DFT results

At the r2SCAN+rVV10 level, CsSb<sub>4</sub>SnV<sub>3</sub> (P6/mmm, no. 191) shows an atomic volume of 26.9 A^3/atom.
At the r2SCAN+rVV10 level, Mo<sub>2</sub>NbRe (Immm, no. 71) shows an atomic volume of 15.8 A^3/atom.
According to r2SCAN+rVV10, BrCdCl (P2<sub>1</sub>/c, no. 14) has an atomic volume of 26.8 A^3/atom.
At the r²SCAN level, AsRhTi (Pnma, no. 62) shows an atomic volume of 14.9 A^3/atom. As measured, it has a volume of 14.88 Å³/atom (diffraction).
At the r2SCAN+rVV10 level, I<sub>6</sub>PtTl<sub>2</sub> (P2<sub>1</sub>/c, no. 14) shows an atomic volume of 36.0 A^3/atom.
At the r²SCAN level, CuMnNi (Imm2, no. 44) shows an atomic volume of 11.9 A^3/atom.
At the r²SCAN level, BaMgPt (P4/nmm, no. 129) shows an atomic volume of 27.2 A^3/atom.
At the r2SCAN+rVV10 level, Ag<sub>2</sub>BrI (I4<sub>1</sub>/amd, no. 141) shows an atomic volume of 25.8 A^3/atom.